Simulation summary

Q: What does r2SCAN give for MgP₂O₆ (P3̄1m, No. 162)?
A: The lowest q = 0 optical phonon frequency ν_opt (minus sign if imaginary) is 293.7 cm⁻¹, the average κ_L at room temperature is 36.65 W/(m K), the κ_L perpendicular to c at room temperature is 47.66 W/(m K), the lattice thermal conductivity parallel to c (300 K) is 14.63 W/(m K) and the mean phonon thermal conductivity κ_ph at room temperature, excluding phonon-isotope scattering is 37.51 W/(m K).

Experiment gives MgS (Fm-3m) at ambient pressure a volume of 17.61 Å³/atom (diffraction).
Task: estimate the mBEEF result for MgS (P42/mnm) (at 2 GPa).
Answer: mean atomic volume 22.7 Å³ per atom

Task: estimate the r2SCAN result for InTl₃Fr₂Cl₆ (Amm2, No. 38) (remark: doubtful: the cells may differ in a second way, such as a distortion that only some of them made, so their differences needn't come from the stated change).
Answer: mean atomic volume 37.8 Å³ per atom

Q: What does HSE06+D3(BJ) give for Zr₃S₃SeTe₂ (Cm, No. 8) (+3% biaxial strain in the (001) plane, other dimensions held)?
A: The computed min. direct gap is 1.149 eV.

Q: What does PBEsol give for Cu3AsTe4 (P-43m) (at 0.5 GPa) (remark: without LO-TO splitting)?
A: The highest Γ-point phonon frequency is 200 cm⁻¹.

Q: What does GW (G0W0 from HSE06) give for ordered In₀.₂₅Al₀.₇₅As₀.₂₅Sb₀.₇₅ (Cm, No. 8) (at 2 GPa)?
A: The computed min. direct gap is 1.392 eV.

Task: estimate the r2SCAN result for PbCoFeMo (F4̄3m, No. 216).
Answer: magnetic moment per atom 0.76 μB/atom

Task: estimate the r2SCAN result for Al₂ZnPtLa (I4mm, No. 107).
Answer: formation enthalpy -0.86 eV/atom

Task: estimate the r2SCAN result for Pb2CGe (P-4m2).
Answer: mean atomic volume 24.9 Å³ per atom

Q: What does PET-OMat-S (machine-learned potential) give for ordered Mg₀.₇₅Zn₀.₂₅O (C2/m, No. 12) (at 3 GPa)?
A: The average κ_L at room temperature is 12.77 W/(m K) and the mean phonon thermal conductivity κ_ph at room temperature, excluding phonon-isotope scattering is 13.24 W/(m K).

Q: What does PBEsol give for Ni₂Co₄ScLaC₂ (I4/mmm, No. 139)?
A: The mean atomic volume is 11.6 Å³ per atom.

Q: What does LDA+SOC give for ordered Rb₀.₅Na₀.₅MgP (P4mm, No. 99)?
A: The mean atomic volume is 23.4 Å³ per atom.

Q: What does r2SCAN give for AlB (R3̄m, No. 166)?
A: The crystal density is 2.982 g/cm³, the mean nearest-neighbour distance is 2.047 angstrom, the length of lattice vector a is 2.990 angstrom, the c is 16.31 angstrom and the mean bond length between the Al site and its 6 nearest neighbours is 2.387 angstrom.

In experiments on unstrained Y2O3 (cubic, Ia-3), the static permittivity is 15.
Q: What does r2SCAN give for A-type Y₂O₃ (P3̄m1, No. 164) (+1.6% biaxial strain in the (0001) plane)?
A: The static k value is 20.2.

In the lab, unstrained Li (Im-3m) shows a plasma energy of 6.4 eV (by fitting optical data).
Q: What does OFR2 give for Li (Im3̄m, No. 229) (+2.4% uniaxial strain along [001], other dimensions held)?
A: The electronic density of states near the Fermi level (within about 0.2 eV) is 0.473 states/eV per atom, the average band velocity magnitude at E_F is 8.519 10⁵ m/s, the directionally averaged bare plasma frequency is 6.771 eV, the ab-plane unscreened plasma frequency is 6.783 eV, the c-axis Drude plasma frequency is 6.746 eV and the ⟨ρλ⟩ (orientational average) is 9.425 10⁻¹⁶ Ω m².

Task: estimate the HSE06+BSE result for KNa2POS3 (Cm) (+4.5% biaxial strain in the (001) plane).
Answer: lowest direct exciton binding energy 1.235 eV and index of refraction n at a wavelength of 589 nm accounting for electron-hole attraction 2.074

Task: estimate the r2SCAN result for RhRuHf₂ (Fm3̄m, No. 225) (remark: doubtful).
Answer: average band velocity magnitude at E_F 4.331 10⁵ m/s

Q: What does PBEsol give for TiTlAuAg₂O₄ (P4̄2m, No. 111)?
A: The mean atomic volume is 19.0 Å³ per atom.

Task: estimate the HSE06+D3 result for CsH₂I (Pmmn, No. 59).
Answer: mean atomic volume 31.8 Å³ per atom

Q: What does r2SCAN give for ZnCd₂STe₂ (Imm2, No. 44)?
A: The lowest q = 0 optical phonon frequency ν_opt (minus sign if imaginary) is 33.63 cm⁻¹, the average κ_L at room temperature is 3.664 W/(m K) and the mean phonon thermal conductivity κ_ph at room temperature, excluding phonon-isotope scattering is 3.724 W/(m K).

Task: estimate the PBEsol result for CsLuSTe (R3m).
Answer: θ_D^el 203.8 K

Q: What does WC give for AlScPAs (P3m1, No. 156)?
A: The mean atomic volume is 24.3 Å³ per atom.

Q: What does HSEsol give for Cs₃FrI₄ (Cmmm, No. 65)?
A: The lowest q = 0 optical phonon frequency ν_opt (minus sign if imaginary) is 18.47 cm⁻¹.

Task: estimate the HISS+SOC result for Ga₃In₃PAs₅ (Pmm2, No. 25).
Answer: computed band-gap energy 1.14 eV

Q: What does HSE06 give for VNb₄C₂N₃ (P6̄m2, No. 187)?
A: The computed band-gap energy is 0.00 eV.

Q: What does r2SCAN give for Ag₃LiCs₂Cl₄I₂ (P1, No. 1)?
A: The average electron effective mass is 0.48 m₀.

Q: What does PBEsol give for Ga₂Mn₂La (I4/mmm, No. 139) (remark: not the ground state; without LO-TO splitting)?
A: The highest Γ-point phonon frequency is 246 cm⁻¹.

Q: What does rMGGAC give for ordered RbNa₀.₅Li₀.₅S (P4̄m2, No. 115)?
A: The computed min. direct gap is 4.054 eV.

Q: What does PET-OMat-S (machine-learned potential) give for GaZnMg₄ (I422, No. 97)?
A: The elastic stiffness c44 is 21.16 GPa and the isotropic Poisson ratio (VRH) is 0.360.

Q: What does r2SCAN+D3(BJ)-ATM give for WAl (P4/nmm)?
A: The formation enthalpy is -0.12 eV/atom.

Task: estimate the LDA result for InGa2AlAs4 (Cm).
Answer: computed min. direct gap 0.245 eV

Q: What does LDA give for ordered Mg₀.₄Cd₀.₂Zn₀.₄Se (I4̄m2, No. 119)?
A: The formation enthalpy is -0.83 eV/atom.